Computed values

Formula	Symmetry	Case	Theory	Remark	Volume [Å³ per atom]	measured
scandium nitride ScN	P6̄m2	-	rev-vdW-DF2	-	12	ScN (Fm-3m): volume = 10.94 Å³/atom (diffraction)
hexagonal TiB₂	-	-	DFT (PBEsol)	-	8	volume = 8.59 Å³/atom (diffraction)
AuAg₂CuIn₁₂ intermetallic	Pmm2	-	r2SCAN meta-GGA	-	24	-
W3Ta3Co7	R3m	-	EAM (force field)	-	14	-
Ba3SrSi8	Cmmm	-1.6% biaxial strain in the (001) plane	PET-OMAD-S (machine-learned potential)	-	24	-
CoAgCu intermetallic	P3m1	-	MACE-MPA-0 (machine-learned potential)	not the ground state	14	-
hexagonal close-packed Ru	-	-	DFT (PBEsol)	-	13	volume = 13.57 Å³/atom (diffraction)
PdAu2In3	Cmmm	-3% biaxial strain in the (100) plane	PET-OMAD-S (machine-learned potential)	doubtful: it relaxed to a cell whose proportions differ from the given one's by over 8%	20	-
TlMgLaMoO6	F-43m	-	PET-OMat-S (machine-learned potential)	-	13	-
B1 InN	-	at 3 GPa	DFT (PBEsol)	-	12	InN (P63mc) at ambient pressure: volume = 15.39 Å³/atom (diffraction)
ordered W₀.₅Mo₀.₅N	P6₃/mmc	+0.75% biaxial strain in the (0001) plane	PET-OMat-S (machine-learned potential)	-	10	-
rock-salt PbSe	Fm3̄m	-	r2SCAN meta-GGA	-	29	volume = 28.45 Å³/atom (120 K, diffraction)
hexagonal CrSi₂	-	-	DFT-LDA	-	11	volume = 12.02 Å³/atom (diffraction)
anatase HfO₂	-	-	SevenNet-0+D3(BJ) (machine-learned potential)	-	14	HfO2 (P21/c): volume = 11.53 Å³/atom (diffraction)
GeSiO4	C2	+0.75% biaxial strain in the (001) plane	PET-OMat-S (machine-learned potential)	-	16	-
GeSi₂N₄	P2₁/m	+2% biaxial strain in the (001) plane	SevenNet-0 (machine-learned potential)	-	12	-